Computed values

[HSE06] Cu2 Pt6 Zn1 in Fmmm: ΔEf = -0.3 eV/atom
[PBEsol] Ge1 Hf3 Si2 Zr3 in P-62m: lowest zone-center optical phonon frequency (negative if imaginary) = 99.08 cm^-1
[HISS] Co2 Nb1 Zr2 in Immm: θD from elastic constants = 314.6 K
[r2SCAN] Ge1 O8 Pb3 in P2, (001) biaxial strain, ε = -1.5%: mean atomic volume = 12 A^3/atom
[LMBJ] Ga1 N4 Sc1 Y2 in C2: me* = 0.38 m_0
[PBEsol] vanadium monoxide in P-62m, in the TiO lattice: net magnetization = 0.5 Bohr magnetons per atom
[PBEsol] Ge13SiC2 in Cm, -1% uniaxial strain along [001]: theoretical band-gap energy = 0.0 eV
[PBEsol] SrRh2O6 in P-31m: polycrystalline shear wave velocity = 2.637 km s⁻¹, θD from elastic constants = 370.5 K
[PBEsol+DMFT] As1 C2 V4 Zn1 in P-6m2: theoretical band-gap energy = 0.0 eV
[r2SCAN] NiGe2SeTe2 in I4/mmm (remark: not the ground state; doubtful): density ρ = 6.622 g cm⁻³, average nearest-neighbor distance = 2.596 angstrom, a-axis length = 4.051 angstrom, cell length c = 16.45 angstrom, ⟨dNN⟩ (Ni site, 6-fold coordination) = 2.755 angstrom
[r2SCAN] Pd5 Zr3 in P4/mmm, uniaxial strain ∥ [110]: +2.25%, transverse dimensions constant: density of states within about 0.2 eV of the Fermi energy = 0.503 states/eV per atom, strain energy Es = 6.918 meV/atom, σ_uniaxial (tensile > 0) = 5.503 GPa
[rev-vdW-DF2] Hf1 S1 Se5 V2 in P3m1: theoretical band-gap energy = 0.0 eV
[LDA+U] SrTiV2O8 in P-3m1, started as P-3 (remark: doubtful: it includes the strain energy of another functional's geometry): ΔE (vs. P-3m1 phase) = 0.02 meV/atom
[PBEsol] bismuth dioxide in I41/amd: mean atomic volume = 18 A^3/atom [experimental value: BiO2 (P21/m): volume 23.80 Å³/atom (298 K, diffraction)]
[LDA] Cu1 Mg1 Ru1 Zn1 in Pmmm, (001) biaxial strain, ε∥ = +3.6%, ε⊥ = 0: theoretical band-gap energy = 0.0 eV
[PBEsol] Al4 Fe1 Mn3 in P4/mmm, uniaxial strain ∥ [001]: -4.5%, transverse dimensions constant: density of states within about 0.2 eV of the Fermi energy = 0.840 states/eV per atom, spin polarization P close to the Fermi level = -72.28 %, maximum site-projected spin moment = 1.941 μB, magnetocrystalline anisotropy energy (MAE, easy axis positive) = 0.101 meV/atom, E_MCA/V (easy axis positive) = 1.385 MJ/m³, local orbital moment on the most magnetic species = 0.047 μB
[HSE06] In4AlAsSb4 in R3m: ΔEf = -0.2 eV/atom
[AM05] I4 Rb2 S1 in I4/mmm: mean atomic volume = 48 A^3/atom
[HSE06+D3] C8H8O2Te2 in P-1: density ρ = 2.624 g cm⁻³, average nearest-neighbor distance = 1.240 angstrom, a-axis length = 4.084 angstrom, lattice constant b = 5.926 angstrom, cell length c = 10.49 angstrom, ⟨dNN⟩ (Te site, 2-fold coordination) = 2.093 angstrom
[TPSS] Al3 Bi1 Ga1 P3 in R3m: theoretical band-gap energy = 0.3 eV
[HSE06+BSE] O11 Sr1 Ta2 V2 in Cm: lowest direct exciton binding energy = 1.078 eV, photon energy of the first optically allowed exciton resonance = 3.385 eV, index of refraction at 589 nm (excitons included) = 2.175
[WC] Cr1 Ni1 Sn1 in F-43m (remark: not the ground state): mean atomic volume = 16 A^3/atom
[r2SCAN] Al1 Co8 Nb2 Ta1 in R3m, moments aligned ferromagnetically: theoretical band-gap energy = 0.0 eV
[r2SCAN] HfTaTi2O8 in C2/m, +1.5% biaxial strain in the (001) plane: mean atomic volume = 12 A^3/atom